Calculations on KAgZnO2 [Cmcm] with HSE06 hybrid DFT yield a calculated band gap E_g of 2.01 eV.
With HSE06 hybrid DFT, we obtain for rubidium aluminium sulfate [P-3m1] a calculated band gap E_g of 7.68 eV.
With HSE06 hybrid DFT, we obtain for Ba2AsP5 [Cm] a calculated band gap E_g of 0.26 eV.
With r2SCAN+U, we obtain for KTiF3 [C2/m] a calculated band gap E_g of 1.62 eV.
With HSE06 hybrid DFT, we obtain for Cs3TlF6 [Fm-3m] a calculated band gap E_g of 5.56 eV.
With GW (G0W0@r2SCAN), we obtain for LuSn2NbO6 [R3m] a calculated band gap E_g of 4.05 eV.
Calculations on chalcopyrite lithium gallium ditelluride (start: r²SCAN) with GW (G0W0@r2SCAN) yield a calculated band gap E_g of 2.95 eV. In experiments on LiGaTe2 (I-42d), the band gap is 2.41 eV.
With r2SCAN+U, we obtain for CaNiMn2O5 [Pbcm] a calculated band gap E_g of 1.29 eV.
Calculations on KBaTa2S6 [P-3m1] with DFT (PBEsol) yield a calculated band gap E_g of 0.00 eV.
Calculations on Ba2PtH6 [I4/mmm] with r2SCAN meta-GGA yield a calculated band gap E_g of 1.50 eV.
With HSE06 hybrid DFT, we obtain for Mg3InGaO6 [R3m] a calculated band gap E_g of 3.79 eV.
Calculations on rubidium fluoroberyllate [Pnma] with DD-r2SCANH with spin-orbit coupling yield a calculated band gap E_g of 13.06 eV.
Calculations on Na2TiO3 [C2/c] with HSE06 hybrid DFT yield a calculated band gap E_g of 5.47 eV.
With HSE06 hybrid DFT, we obtain for CuN2I [Pmn21] a calculated band gap E_g of 3.15 eV.
Calculations on BaBiO2I [Cmcm] with DD-r2SCANH with spin-orbit coupling yield a calculated band gap E_g of 4.55 eV.
With HSE06 hybrid DFT, we obtain for LuAgTe2 [P3m1] a calculated band gap E_g of 1.75 eV.